{"formula": "orthorhombic BaAl4S7", "sg": "No. 31", "case": "P_S center (site 3 of 4), 1 out of 14", "xc": "LDA", "net μ_spin per cell [μB]": 1, "largest local magnetic moment (spin contribution) [μB]": 0.260}
{"formula": "tetragonal CaLaCo4P4", "sg": "No. 123", "case": "(101) surface, 10.6 Å thick film", "xc": "SevenNet-0 (machine-learned potential)", "surface energy [J m-2]": 0.84}
{"formula": "rhombohedral CaMgAu2", "sg": "No. 166", "case": "(11-20) surface, 11.6 Å thick film", "xc": "mBEEF", "DOS within ~0.2 eV of EF [states/eV per atom]": 0.371}
{"formula": "monoclinic MgCu9In2", "sg": "No. 12", "case": "B_i⁰ center, supercell size: 36 atoms, reference: pure elements", "xc": "HSE06", "remark": "doubtful: it includes the strain energy of another functional's geometry", "formation energy E_f [eV]": 1.68}
{"formula": "rhombohedral RuPt2Au", "sg": "No. 166", "case": "(11-20) surface, 4.1 Å thick film", "xc": "SOGGA", "remark": "doubtful: it includes the strain energy of another functional's geometry", "surface energy [J m-2]": 2.43}
{"formula": "cubic Fe3Ga", "sg": "No. 223", "xc": "r2SCAN+rVV10", "DOS within ~0.4 eV of EF [states/eV per atom]": 0.563, "spin polarization near EF [%]": -31.78, "largest local magnetic moment (spin contribution) [μB]": 2.719, "expt.": "Fe3Ga (Fm-3m): ordered moment 2.5 μB (for Fe)"}
{"formula": "delafossite ScCuO2", "sg": "No. 166", "case": "Cd_Cu center, 1 out of 7", "xc": "rev-vdW-DF2", "remark": "doubtful", "net μ_spin per cell [μB]": 0.467, "largest local magnetic moment (spin contribution) [μB]": 0.087}
{"formula": "rhombohedral Ga5Al2As6Sb", "sg": "No. 160", "xc": "r²SCAN", "cell parameter a [Å]": 4.060, "lattice parameter c [Å]": 69.68}
{"formula": "rhombohedral ZrNb3C3", "sg": "No. 160", "xc": "r²SCAN", "cell parameter a [Å]": 3.179, "lattice parameter c [Å]": 31.22}
{"formula": "monoclinic barium iridium trioxide (BaIrO3)", "sg": "No. 15", "case": "Ca_Ba center (10-fold site), 1 out of 6", "xc": "HSE06", "DOS within ~0.4 eV of EF [states/eV per atom]": 0.366}
{"formula": "MgGa2Se2Te2", "sg": "P1", "case": "neutral Ga vacancy (site 1 of 2), 35-atom cell", "xc": "r²SCAN", "net μ_spin per cell [μB]": 1, "largest local magnetic moment (spin contribution) [μB]": 0.317}
{"formula": "Ag2SnTe3", "sg": "Fdd2", "case": "I substituting for Te (site 1 of 3), 1 in 12", "xc": "LDA", "remark": "doubtful: it includes the strain energy of another functional's geometry", "substitutional energy [eV]": -0.18}